Simulation summary

Within r²SCAN+U, Ba2Fe6O11 (space group R3, No. 146) is found to have a V/N of 14.3 Å3/atom. As measured, Ba2Fe6O11 (Pnnm) has a volume of 13.97 Å³/atom (diffraction). InNaTe2 (space group I4/mcm, No. 140) was studied in HSEsol, where its V/N equals 30.3 Å3/atom. Experimentally, it has a volume of 31.53 Å³/atom (diffraction). Within r2SCAN meta-GGA, HfSb5U3 (space group P6_3/mcm, No. 193) is found to have a maximum local magnetic moment of 2.57 Bohr magnetons, a saturation magnetisation μ_0M_s of 0.40 T, a modulus of the electron spin polarization P(EF) of 57 % and an energy gain of the FM state over the most stable alternative spin configuration of 7 meV per magnetic atom. Within r2SCAN meta-GGA, LiBe4PSe3 (space group P3m1) is found to have a V/N of 17.2 Å3/atom. Cs3AlICl5 (space group F-43m) was studied in DFT (PBE), where its V/N equals 40.0 Å3/atom. Within r2SCAN meta-GGA, LaRh2B (space group P4/nmm) (no spin) is found to have a V/N of 17.3 Å3/atom. Within DFT (PBE), ScSbO4 (space group P2/c) is found to have a V/N of 12.0 Å3/atom. Within r²SCAN+U+rVV10, F7V2 (space group Pna2_1, No. 33) (remark: the magnetic order is undecided) is found to have a magnetic moment of 0.00 μB per atom. UAu2Al2 (space group P-3m1) was studied in r2SCAN meta-GGA, where its E_form equals -0.36 eV per atom. Within r2SCAN meta-GGA, Cs2NpO5Rb (space group P4/mmm, No. 123) is found to have a magnetic moment of 0.00 μB per atom. Within r²SCAN+U, BrCoI3K2 (space group P2_1, No. 4) is found to have a computed bandgap energy of 2.88 eV. InNbSn4Th3 (space group Cmcm, No. 63) was studied in PBEsol, quasi-harmonic to first order, where its direction-averaged linear CTE at 300 K from PBEsol equals 9.4 10⁻⁶/K, its average linear thermal expansion coefficient from 300 to 1000 K calculated with PBEsol equals 9.7 10⁻⁶/K and its mode-averaged Grüneisen parameter at 300 K calculated with the PBEsol functional equals 1.62. Within HSE06 hybrid DFT, Cr2NbO8W (space group P2, No. 3) is found to have a computed bandgap energy of 0.00 eV. Within r2SCAN meta-GGA, BaK4O3 (space group Cm, No. 8) is found to have a V/N of 23.5 Å3/atom. Within r2SCAN meta-GGA, La12Ni2Sn3 (space group I4/mmm) is found to have a maximum local magnetic moment of 0.12 Bohr magnetons, a saturation magnetisation μ_0M_s of 0.05 T, a modulus of the electron spin polarization P(EF) of 18 % and an energy gain of the FM state over the most stable alternative spin configuration of 3 meV per magnetic atom. CuLi5N2 (space group Pmmm, No. 47) was studied in HSE06 hybrid DFT, where its V/N equals 10.6 Å3/atom. Cu2LaO4 (space group C2/c, No. 15) was studied in a study of an altermagnet's splitting in HSE06 (with r²SCAN's k-mesh correction), where its average altermagnetic splitting ⟨ΔE⟩ from HSE06 equals 0.037 eV. LiCa2Pt2 (space group Immm) was studied in r2SCAN meta-GGA, where its computed bandgap energy equals 0.00 eV. Within r²SCAN+rVV10, CaFe2O6Pb (space group R32, No. 155) is found to have a maximum local magnetic moment of 3.55 Bohr magnetons, a saturation magnetisation μ_0M_s of 0.00 T and an energy gain of the FM state over the most stable alternative spin configuration of -10 meV per magnetic atom. Au2KZn3 (space group P6/mmm, No. 191) was studied in r2SCAN meta-GGA, where its computed bandgap energy equals 0.00 eV. Within r2SCAN meta-GGA, AsCs2K (space group F-43m, No. 216) is found to have an E_form of -0.41 eV per atom. CsTlCl3 (space group Fm-3m) was studied in HSEsol, where its V/N equals 33.8 Å3/atom. copper chromium diselenide (CuCrSe2) (space group R3m, No. 160) was studied in r2SCAN meta-GGA, where its magnetic moment equals 0.00 μB per atom. InGe2I4Cl (space group Fmm2) was studied in HSE06 hybrid DFT, where its computed bandgap energy equals 1.56 eV. K8Mo3Ni2O16 (space group C2, No. 5) (double counting: following, kelvin: 600) was studied in PBEsol+DMFT at 600 K, paramagnetic, where its paramagnetic DMFT band gap equals 1.4 eV, its largest long-lived local moment of the paramagnet along a single axis from dynamical mean-field theory equals 1.1 Bohr magnetons and its largest instantaneous local magnetic moment along one axis from DMFT equals 1.34 Bohr magnetons. AgAsS2 (space group Cc) was studied in DFT (PBE), where its V/N equals 21.8 Å3/atom. When AgAsS2 (R-3) is measured, the volume is 21.44 Å³/atom (diffraction). Br6CsHg2Li (space group C2/m, No. 12) was studied in a fit to the RPA's screening (on r²SCAN's bands), where its inverse screening length equals 1.20 Å⁻¹. bismuth oxyfluoride (BiOF) (space group I4/m, No. 87) was studied in HSE06 hybrid DFT, where its computed bandgap energy equals 4.58 eV. In experiments on BiOF (P4/nmm), the band gap is 3.4 eV. I4PtTl2 (space group P4/mmm, No. 123) was studied in r2SCAN meta-GGA, where its V/N equals 41.5 Å3/atom. Within r²SCAN+U, LiMnVO5 (space group P-1) is found to have a density ρ of 3.32 g/cm3 and a signed distance to the hull of all other phases (positive above) of 42 meV per atom. Within HSE06 hybrid DFT, AgC2N2Na (space group C2/c, No. 15) is found to have a computed Eg^dir of 3.89 eV. Within r2SCAN meta-GGA, Ba7CaFeY (space group P-3m1, No. 164) is found to have an E_form of 0.03 eV per atom.